1. rock-salt CaSe (space group Fm-3m), (110) surface, 6.3 Å film: HSE06 calculated band gap 1.98 eV; vs experiment: bulk CaSe (Fm-3m): band gap = 3.85 eV
2. ordered Ge0.5Si0.5O2(010) slab (space group No. 65), 12.3 Å film: PBEsol calculated band gap 2.22 eV
3. MgO (space group Fm-3m): PBE+D3(BJ) calculated band gap 4.80 eV; vs experiment: band gap = 7.8 eV (direct)
4. zinc-blende gallium nitride: LDA calculated band gap 1.82 eV; vs experiment: band gap = 3.23 eV (zincblende, 298 K)
5. In2AlP3 (space group Cc), (010) surface, 7.0 Å film: HSE06@PBE calculated band gap 2.25 eV
6. Cu2InAlO4 (copper indium aluminum oxide) (space group No. 12), (010) face, 7.7 Å film: WC calculated band gap 0.29 eV
7. W3Zr2Si4 (tungsten zirconium silicide) (space group No. 12): r2SCAN calculated band gap 0.00 eV
8. anti-Ruddlesden–Popper Ca4As2O (space group I4/mmm), (100) surface, 4.5 Å film: r²SCAN+rVV10 calculated band gap 1.23 eV